First-principles data

Calculations on Zn3Hg3SeTe5 (space group Pmm2) with r²SCAN yield a hole mass (harmonic mean over directions) of 0.090 m_e.
Calculations on As2O2Se (space group I4/mmm) with PBEsol (remark: without LO-TO splitting) yield a highest zone-center phonon frequency of 454 cm⁻¹.
Calculations on In3GaS2Se4 (space group P1) with LDA (remark: doubtful: it includes the strain energy of another functional's geometry) yield an energy of mixing from Ga2SSe2 and In2SSe2 in the Imm2 structure of 2.016 meV/atom.
With PBEsol, we obtain for Ca3Al2S6 (space group R3) an elastic constant C33 of 64.02 GPa, an elastic constant C44 of 12.19 GPa, a Poisson's ratio (Hill average) of 0.311, a longitudinal speed of sound in a polycrystal of 4.384 km/s, a transverse speed of sound in a polycrystal of 2.294 km/s and an elastic Debye temperature of 263.7 K.
Calculations on tellurium (space group P3121) with r²SCAN yield a volume of 36.2 Å³ per atom. Measurements on it find a volume of 33.94 Å³/atom (diffraction).
Calculations on Sn2BiSbSe5 (space group R3m) with r2SCAN+rVV10 yield a theoretical band gap of 0.00 eV.
Calculations on the ytterbium nickel silicide YbNi2Si2 (space group I4/mmm) (-1.5% biaxial strain in the (100) plane) with r²SCAN yield a volume of 14.4 Å³ per atom.
With rVV10, we obtain for Sn2PtS3Se3 (space group Cm) a lowest optical phonon at the zone centre (negative if imaginary) of 51.75 cm⁻¹.